Calculated properties

1. Sc3In3Sb2Te4 [P-1]: r2SCAN meta-GGA atomic volume 29.3 Å^3/atom
2. Fe3Co3Pt [I4mm]: EAM (force field) (remark: doubtful: it relaxed to a cell whose proportions differ from the given one's by over 8%) atomic volume 11.4 Å^3/atom
3. MgCu2SiS2TeSe [Cm]: PBEsol+D3(BJ) atomic volume 20.3 Å^3/atom
4. MgCuS2 [P3m1]: PET-MAD-S 1.6 (machine-learned potential) atomic volume 20.0 Å^3/atom
5. Co3Ni3GeSi5 [Pmm2]: DFT (PBEsol) atomic volume 11.3 Å^3/atom
6. Fe8Ga [I4/mmm]: MACE-MPA-0 (machine-learned potential) atomic volume 12.1 Å^3/atom
7. Pt2Ag [P2_1/m]: PET-MAD-S 1.6 (machine-learned potential) atomic volume 15.9 Å^3/atom
8. V7Mo2 [C2/m]: DFT (PBEsol) atomic volume 13.4 Å^3/atom
9. KC2N5H4O6 [P1]: r²SCAN+D3(BJ) atomic volume 11.3 Å^3/atom
10. Sc2InSe [P63/mmc]: r2SCAN meta-GGA atomic volume 22.5 Å^3/atom
11. Cu4Hg2Ge2Te3S5 [Pm]: r2SCAN meta-GGA atomic volume 23.1 Å^3/atom
12. CaAgGa4 [C2/m]: r2SCAN meta-GGA atomic volume 19.7 Å^3/atom
13. Hf5Ti3Ru2 [P1]: PET-MAD-S 1.6 (machine-learned potential) atomic volume 18.6 Å^3/atom
14. HfZr5P2As2 [Cm]: PET-OMat-S (machine-learned potential) atomic volume 20.2 Å^3/atom
15. ZrTi2Pd4Sb4 [I-42m]: r2SCAN meta-GGA atomic volume 21.8 Å^3/atom
16. Nb10FeCo [I4/mmm]: r2SCAN meta-GGA atomic volume 16.9 Å^3/atom
17. Tl3SbAs2Te6 [C2/m]: HSE06 hybrid DFT atomic volume 31.7 Å^3/atom
18. RbNaCdTe2 [Cccm]: SevenNet-0 (machine-learned potential) atomic volume 37.6 Å^3/atom
19. Cu3BiS4 [P-43m]: r2SCAN meta-GGA atomic volume 20.2 Å^3/atom
20. BaNiO2 [P3_121]: r²SCAN+rVV10 atomic volume 16.2 Å^3/atom [expt.: BaNiO2 (Cmcm): volume 15.58 Å³/atom (diffraction)]
21. Ir8Ni [I4/mmm]: N12 atomic volume 13.8 Å^3/atom
22. RbTl2NbSe4 [I-42m]: r2SCAN meta-GGA atomic volume 32.9 Å^3/atom
23. Sr4PSbCl2 [P2/m]: r2SCAN meta-GGA atomic volume 32.6 Å^3/atom
24. HfZrAsP [R3m]: N12 atomic volume 18.0 Å^3/atom
25. CdHgSSe [P3m1]: r2SCAN meta-GGA atomic volume 27.5 Å^3/atom
26. Ti2TaMoC3 [P-1]: PET-MAD-S 1.6 (machine-learned potential) atomic volume 11.8 Å^3/atom
27. BaNi2Ge [R-3m]: MACE-MPA-0 (machine-learned potential) atomic volume 21.3 Å^3/atom
28. Ba2OsH6 [Fm-3m]: HSE06 hybrid DFT atomic volume 14.4 Å^3/atom
29. Hf6FeNi [Fmmm]: PET-OMat-S (machine-learned potential) atomic volume 18.9 Å^3/atom
30. Cr2Rh2C [R-3m]: MACE-MPA-0 (machine-learned potential) atomic volume 11.6 Å^3/atom
31. Ca2Zn3Al [P6_3/mmc]: r2SCAN meta-GGA atomic volume 19.9 Å^3/atom
32. FeAgO4 [I41/a]: OFR2 atomic volume 11.4 Å^3/atom